With PBEsol, we obtain for K₂GeF₆ (potassium germanium fluoride) in P3̄m1 an elastic stiffness c44 of 7.49 GPa, a Poisson's ratio (Hill) of 0.313, a vL (polycrystal) of 3.699 km/s, a polycrystalline transverse sound velocity of 1.930 km/s and an elastic-constant Debye temperature TD of 265.7 K.
Calculations on Al₄Ni₅Sc in P4/mmm with PET-OMat-S (machine-learned potential) yield an elastic stiffness c44 of 89.96 GPa and a Poisson's ratio (Hill) of 0.309.
Calculations on Pb₂HgMgP₄ in I4̄ with PET-OMAD-S+D3(BJ) (machine-learned potential) yield an elastic stiffness c44 of 28.90 GPa, a highest phonon frequency at q = 0 for the cell used in the calculation of 370.9 1/cm, a Poisson's ratio (Hill) of 0.341, a vL (polycrystal) of 3.700 km/s, a polycrystalline transverse sound velocity of 1.820 km/s and an elastic-constant Debye temperature TD of 206.9 K.
With SevenNet-l3i5 (machine-learned potential), we obtain for Ba2Mg6Sn3 in P-62m an elastic stiffness c44 of 13.10 GPa, a Poisson's ratio (Hill) of 0.319, a vL (polycrystal) of 3.693 km/s, a polycrystalline transverse sound velocity of 1.906 km/s and an elastic-constant Debye temperature TD of 203.4 K.
Calculations on Y₂O₃ (yttrium sesquioxide) in R3̄c with r2SCAN yield an elastic stiffness c44 of 68.29 GPa, a Poisson's ratio (Hill) of 0.304, a vL (polycrystal) of 6.786 km/s, a polycrystalline transverse sound velocity of 3.602 km/s and an elastic-constant Debye temperature TD of 490.8 K. As measured, Y2O3 (Ia-3) has a longitudinal speed of sound of 6.931 km/s (polycrystal, 99.7% dense, ultrasonic) and a transverse speed of sound of 3.67 km/s (polycrystal, 99.99% dense, ultrasonic pulse-echo). As measured, Y2O3 (cubic, Ia-3) has a Poisson's ratio of 0.3 (293 to 1273 K) and a Debye temperature of 487.1 K (polycrystal, 298 K, from elastic constants, resonance).
Calculations on AlRu₄Ta₃ in P4/mmm with MACE-MPA-0 (machine-learned potential) yield an elastic stiffness c44 of 80.90 GPa, a Poisson's ratio (Hill) of 0.384, a vL (polycrystal) of 4.927 km/s, a polycrystalline transverse sound velocity of 2.136 km/s and an elastic-constant Debye temperature TD of 289.5 K.
Calculations on PbCaS₂ in P4/mmm with r2SCAN yield an elastic stiffness c44 of 23.37 GPa, a Poisson's ratio (Hill) of 0.254, a vL (polycrystal) of 4.517 km/s, a polycrystalline transverse sound velocity of 2.595 km/s and an elastic-constant Debye temperature TD of 292.9 K.
Calculations on Ga₄Cu₃Sr₂Ge in P4̄m2 with SevenNet-0 (machine-learned potential) yield an elastic stiffness c44 of 8.18 GPa and a Poisson's ratio (Hill) of 0.412.
With SevenNet-0 (machine-learned potential), we obtain for Cd₄Mg₂YLa in P4/mmm an elastic stiffness c44 of 15.88 GPa, a highest phonon frequency at q = 0 for the cell used in the calculation of 165.3 1/cm, an energy of mixing ΔE_mix (reference states: LaYCd₆ and LaYMg₆, both in space group P4/mmm) of -91.11 meV atom⁻¹, a Poisson's ratio (Hill) of 0.386, a vL (polycrystal) of 3.318 km/s and a polycrystalline transverse sound velocity of 1.430 km/s.
With PET-OMat-S (machine-learned potential), we obtain for PtIrTe₆ in R3̄ an elastic stiffness c44 of 30.17 GPa, a Poisson's ratio (Hill) of 0.290, a vL (polycrystal) of 3.492 km/s, a polycrystalline transverse sound velocity of 1.897 km/s and an elastic-constant Debye temperature TD of 212.7 K.
Calculations on scheelite-type yttrium vanadate with PET-MAD-S 1.6 (machine-learned potential) yield an elastic stiffness c44 of 60.34 GPa, a Poisson's ratio (Hill) of 0.316, a vL (polycrystal) of 6.973 km/s, a polycrystalline transverse sound velocity of 3.616 km/s and an elastic-constant Debye temperature TD of 528.6 K. When YVO4 (I41/amd) is measured, the Poisson's ratio is 0.33 (single crystal, Nd-doped).
Calculations on InSc₃S₆ in R3 with MACE-MPA-0 (machine-learned potential) yield an elastic stiffness c44 of 32.36 GPa and a Poisson's ratio (Hill) of 0.327.
With PET-OMat-S (machine-learned potential), we obtain for Au₄LiNa₃Br₈ in R3̄m an elastic stiffness c44 of 1.43 GPa, a highest phonon frequency at q = 0 for the cell used in the calculation of 238.8 1/cm, an energy of mixing ΔE_mix (reference states: LiAuBr₂ and NaAuBr₂, both in space group R3̄m) of 4.413 meV atom⁻¹ and a Poisson's ratio (Hill) of 0.396.
With SevenNet-l3i5 (machine-learned potential), we obtain for ZrTiAs2 in P-3m1 an elastic stiffness c44 of 83.40 GPa, a Poisson's ratio (Hill) of 0.311, a vL (polycrystal) of 5.196 km/s, a polycrystalline transverse sound velocity of 2.719 km/s and an elastic-constant Debye temperature TD of 339.0 K.
With MACE-MPA-0 (machine-learned potential), we obtain for ScIn2Ga3N6 in P3m1 an elastic stiffness c44 of 39.88 GPa and a Poisson's ratio (Hill) of 0.303.
Calculations on Ta3WC3 in R3m with MACE-MPA-0 (machine-learned potential) yield an elastic stiffness c44 of 15.29 GPa, a Poisson's ratio (Hill) of 0.410, a vL (polycrystal) of 4.980 km/s, a polycrystalline transverse sound velocity of 1.941 km/s and an elastic-constant Debye temperature TD of 285.8 K.
With PET-OMat-S (machine-learned potential), we obtain for WNi8 in I4/mmm an elastic stiffness c44 of 131.3 GPa, a Poisson's ratio (Hill) of 0.311, a vL (polycrystal) of 5.613 km/s, a polycrystalline transverse sound velocity of 2.942 km/s and an elastic-constant Debye temperature TD of 437.3 K.
With PET-OMAD-S (machine-learned potential), we obtain for Rh₃BaGe₂ in P6/mmm an elastic stiffness c44 of 74.80 GPa, a Poisson's ratio (Hill) of 0.286, a vL (polycrystal) of 4.909 km/s, a polycrystalline transverse sound velocity of 2.686 km/s and an elastic-constant Debye temperature TD of 341.0 K.
Calculations on NiRu₄Zr₅ in P4/mmm with MACE-MPA-0 (machine-learned potential) yield an elastic stiffness c44 of 43.08 GPa, a Poisson's ratio (Hill) of 0.350, a vL (polycrystal) of 5.285 km/s, a polycrystalline transverse sound velocity of 2.536 km/s and an elastic-constant Debye temperature TD of 327.1 K.
Calculations on CuCoRu in P3̄m1 with SevenNet-0 (machine-learned potential) yield an elastic stiffness c44 of 20.01 GPa, a Poisson's ratio (Hill) of 0.406, a vL (polycrystal) of 4.996 km/s, a polycrystalline transverse sound velocity of 1.989 km/s and an elastic-constant Debye temperature TD of 289.6 K.
Calculations on HgZn₅Se₄Te₂ in P31m with Stillinger-Weber (force field) yield an elastic stiffness c44 of 26.70 GPa, a highest phonon frequency at q = 0 for the cell used in the calculation of 315.9 1/cm, an energy of mixing ΔE_mix (reference states: Hg₃Se₂Te and Zn₃Se₂Te, both in space group P31m) of 0.988 meV atom⁻¹, a Poisson's ratio (Hill) of 0.313, a vL (polycrystal) of 4.280 km/s and a polycrystalline transverse sound velocity of 2.235 km/s.
With PET-OMAD-S (machine-learned potential), we obtain for SrPdTe in I41md an elastic stiffness c44 of 17.81 GPa, a Poisson's ratio (Hill) of 0.333, a vL (polycrystal) of 3.660 km/s, a polycrystalline transverse sound velocity of 1.833 km/s and an elastic-constant Debye temperature TD of 205.4 K.
Calculations on 1T-platinum disulphide with rVV10 yield an elastic stiffness c44 of 27.57 GPa and a Poisson's ratio (Hill) of 0.225.
With PET-MAD-S 1.6 (machine-learned potential), we obtain for PdRhTi₄ in P4/mmm an elastic stiffness c44 of 90.58 GPa, a Poisson's ratio (Hill) of 0.310, a vL (polycrystal) of 5.519 km/s, a polycrystalline transverse sound velocity of 2.898 km/s and an elastic-constant Debye temperature TD of 386.2 K.